| Crystal | Symmetry | Functional | V/N [A^3/atom] | experiment |
|---|---|---|---|---|
| scheelite CeNbO4 | - | r²SCAN+U | 14 | CeNbO4 (C2/c): volume = 13.54 Å³/atom (100 K, diffraction) |
| Ba7Ca8ZnO16 | Pm | r²SCAN0 | 17 | - |
| CdBe2Se3 | Fdd2 | r²SCAN | 21 | - |
| Sc6Nb21C26 | Fm-3m | DFT-LDA | 11 | - |
| Ba2La2Cu2Ti2O11 | P4/mmm | r²SCAN | 13 | - |
| double perovskite Ca2AlNbO6 | - | HSE | 11 | - |
| CsSc12Hf8B4S18 | Pmm2 | r²SCAN+rVV10 | 18 | - |
| LaOsIrB2 | Fdd2 | r²SCAN | 15 | - |
| Te4O9 | R-3 | r²SCAN+D4 | 14 | volume = 13.97 Å³/atom (diffraction) |
| Pb2AcBr2F5 | C2/m | r²SCAN+rVV10 | 19 | - |
| BaLaTi4As4O2 | P4/mmm | r²SCAN | 19 | - |
| Sc3SbTe3 | P-3 | r²SCAN+rVV10 | 28 | - |
| Ca3MgSnTe5 | P3m1 | r²SCAN+rVV10 | 31 | - |
| MgTi5O10 | P21/m | r²SCAN | 11 | - |
| K4Pd3Se2 | P-3m1 | r²SCAN | 26 | - |
| CsPdGa2 | R-3m | r²SCAN+rVV10 | 27 | - |
| CrV5F24 | P2 | r²SCAN+rVV10 | 12 | - |
| Mg2VO5 | Pnnm | r²SCAN+U | 13 | - |
| La4Ga6O15 | Ima2 | r²SCAN | 14 | volume = 13.54 Å³/atom (293 K, diffraction) |
| CuV2O5 | P1 | r²SCAN | 11 | - |
| PdCu6 | R-3m | r²SCAN | 12 | - |
| KMo2O4F5 | Pmn21 | HSE06+D3 | 14 | - |
| SrHf2O5 | Amm2 | r²SCAN | 14 | - |
| K2TaNbO6 | P4mm | r²SCAN | 13 | - |